Simulation summary

We ran LDA on a neutral Sn-site vacancy (site 3 of 4) in trigonal SiSn (P3m1) (Sn-rich environment, 32 atoms per supercell) and found that its formation energy is 2.21 eV.
We ran rVV10 on an ultrathin sheet of monoclinic Zr2TiSn2Se10 (C2/m) (2-layer slab) and found that its CBM depth below vacuum is 5.67 eV.
Experiment gives ScCuO2 (R-3m) an optical gap of 3.88 eV (3-layer polytype, powder, UV-vis absorption spectra). We ran B1WC on 3R-ScCuO2 and found that its theoretical widest DOS gap near the Fermi level EF is 3.611 eV and its theoretical electronic gap between occupied and empty levels is 3.611 eV.
When a neutral Pt-on-Si antisite (site 1 of 2) in Ti2Pt2GeSi (R3m) (48-atom cell) is calculated with HSE06, the theoretical widest DOS gap near the Fermi level EF is 0.862 eV and the theoretical electronic gap between occupied and empty levels is 0.000 eV.
We ran PBEsol on a neutral Nb-site vacancy in tetragonal NbRu3Al2 (P4/mmm) (24-atom cell, chemical potentials of the pure elements) (remark: doubtful) and found that its formation energy is 4.22 eV.
When chalcopyrite MgSnSb2 is calculated with PBEsol, the compression modulus is 39 GPa.
When the cubic ScAgZn2 (110) surface (Fm-3m) (9.0 Å thick film) is calculated with HSE12s, the theoretical bandgap is 0.00 eV.
When the rhombohedral CaRuGa2 (11-20) surface (R-3m) (10.5 Å thick film) is calculated with r2SCAN, the workfunction is 3.93 eV.
When a P substitutional on Se (site 3 of 4) in monoclinic Sn5S6Se4 (Cm) (1 of 8 replaced) is calculated with DD-r²SCANH, the theoretical electronic gap between occupied and empty levels is 0.000 eV.
We ran LDA on an ultrathin sheet of monoclinic SnGeSSe3 (Cm) (2-layer slab) (remark: doubtful) and found that its ionization potential (IP) is 5.70 eV.
When a Mn substitutional on Fe (site 1 of 4) in tetragonal Fe4Co4PtNi (P4mm) (1 of 16 replaced) is calculated with r²SCAN+rVV10, the electronic density of states near the Fermi level (within about 0.4 eV) is 0.448 states/eV per atom, the spin polarisation near the Fermi level is -42.12 %, the total spin moment ms of the cell is 80.64 μ_B and the maximum local spin moment is 3.444 μ_B.
When a neutral Sb-site vacancy (site 4 of 4) in monoclinic Al8PAs3Sb4 (Pm) (32-atom host supercell) is calculated with HSE06 (remark: doubtful), the total spin moment ms of the cell is 0.000 μ_B and the maximum local spin moment is 0.000 μ_B.